Task: estimate the r2SCAN+rVV10 result for C32H30Si2 in #2.
Answer: mean atomic volume 9.7 Å3/atom
In the lab, it shows a volume of 10.18 Å³/atom (145 K, diffraction).